Cs3Rb3Cl2Br4 [C2]; r²SCAN+D3(BJ); volume 42.1 Å³ per atom
D019 Ni3Sn; DFT-PBEsol; volume 12.4 Å³ per atom; vs experimental value: volume 12.89 Å³/atom (diffraction)
MgZrF6 (magnesium hexafluorozirconate) [Fm-3m]; SCAN; volume 15.5 Å³ per atom
MgZrRu4 [F-43m], (001)-plane biaxial strain: +3%; DFT-HSE06; volume 16.0 Å³ per atom
MgCdHgZnSe4 [Pm]; DFT-HSE06; volume 26.9 Å³ per atom
BaCaMg [I4mm], (110)-plane biaxial strain: +2%; WC (remark: doubtful: it relaxed to a cell whose proportions differ from the given one's by over 8%); volume 39.2 Å³ per atom
In5AlSb6 [P3m1]; PET-OMAD-S (machine-learned potential); volume 33.6 Å³ per atom
RaAgSF [P4/nmm]; HISS; volume 22.4 Å³ per atom
MgGa2 [R-3m]; DFT-r2SCAN; volume 21.3 Å³ per atom; vs experimental value: MgGa2 (P63/mmc): volume 19.01 Å³/atom (diffraction)
Ba2HgCu [R3m]; AM05; volume 35.7 Å³ per atom
La3CaMg2 [P4/mmm]; AM05; volume 32.9 Å³ per atom
YLu2TaO7 [Cmcm]; DFT-HSE06; volume 12.8 Å³ per atom